DFT results

- CHfNTi in R3m, rhombohedral: LDA density of states within about 0.2 eV of the Fermi level 0.298 states/eV per atom, mean Fermi velocity 6.702 10⁵ m/s
- CuFeOTe in P4/nmm, tetragonal, biaxially strained by +2.4% in the (001) plane: rev-vdW-DF2 volume 19 Å³ per atom
- Zn4Te2SSe in C2, C2 order: PET-OMat-S (machine-learned potential) bulk modulus 50 GPa
- Sn3GeTe3Se in R3m, -2% biaxial strain in the (0001) plane: r2SCAN volume 31 Å³ per atom
- MgS2Sn, 2D sheet: HSE06 calculated smallest direct gap 2.466 eV
- sodalite-type Al6Cd4O12S, -1% [111] uniaxial strain: PBE (remark: doubtful) hole mass (harmonic mean over directions) 5.438 m_e
- hexagonal CdTe in P6_3mc, hexagonal: Stillinger-Weber (force field) volume 34 Å³ per atom; vs lab value: CdTe (F-43m): volume 34.01 Å³/atom (diffraction)
- WO3 in P4/nmm: r2SCAN (remark: doubtful) electron effective mass 0.27 electron masses; vs lab value: WO3 (P21/c): electron mass 0.9 m_e (298 K, approximate value)
- LuO6Sc2Y in Imm2, orthorhombic: r2SCAN formation energy -3.8 eV per atom
- wurtzite BP: PET-OMAD-S (machine-learned potential) lowest optical phonon at the zone centre (negative if imaginary) 189.8 cm⁻¹
- F4LiTl in R-3m, rhombohedral: SevenNet-0 (machine-learned potential) (remark: without LO-TO splitting) highest zone-center phonon 437 cm⁻¹
- 4H-Ge: PBEsol (remark: without LO-TO splitting) highest zone-center phonon 283 cm⁻¹; vs lab value: Ge (diamond, Fd-3m): highest zone-centre phonon 300.7 cm⁻¹ (single crystal, 298 K, Raman scattering)
- Bi3Sb in Pm, monoclinic: PBE+D3 formation energy 0.0 eV per atom
- CoMnNi3Pd3 in P-4m2, tetragonal: PBE magnetic moment 1.1 μB per atom
- ordered Hg0.875Zn0.125Se0.375Te0.625 in R3m, rhombohedral, (0001) plane strained biaxially by +2.25%, remaining dimensions unchanged: PET-OMAD-S (machine-learned potential) energy relative to the unstrained cell 9.563 meV/atom, mean in-plane stress, positive in tension 2.046 GPa
- LuScSi2O7 in C2, +1.8% shear strain between [010] and [001]: AM05 calculated smallest direct gap 4.933 eV